Computed values

Within DFT (PBEsol), tetragonal Ca₂GaSr (P4/mmm) is found to have a phonon-limited resistivity at 300 K of 35 μΩ cm.
Within DFT (PBEsol), CdSc2O (R3m) (on the lattice of MgSc2O) is found to have a phonon-limited resistivity at 300 K of 56 μΩ cm.
orthorhombic IrNiRhTa (Pmmm) was studied in r2SCAN meta-GGA, where its phonon-limited resistivity at 300 K equals 21 μΩ cm.
Within DFT (PBEsol), hexagonal Al₃Cu₂Y (P6/mmm) is found to have a phonon-limited resistivity at 300 K of 17 μΩ cm.
Within DFT (PBEsol), Ti3VC3N (Amm2) is found to have a phonon-limited resistivity at 300 K of 22 μΩ cm.
HfGe (Fm-3m) was studied in DFT (PBEsol) (remark: doubtful: two programs disagree under PBEsol), where its phonon-limited resistivity at 300 K equals 33 μΩ cm. Experiment gives HfGe (Pnma) a resistivity of 160 μΩ cm (polycrystal, 293 K, four-probe).
TiW2RuN2 (Imm2) was studied in DFT (PBEsol), where its phonon-limited resistivity at 300 K equals 64 μΩ cm.
cubic Hf₂RhRu (Fm3̄m) was studied in r2SCAN meta-GGA, where its phonon-limited resistivity at 300 K equals 22 μΩ cm.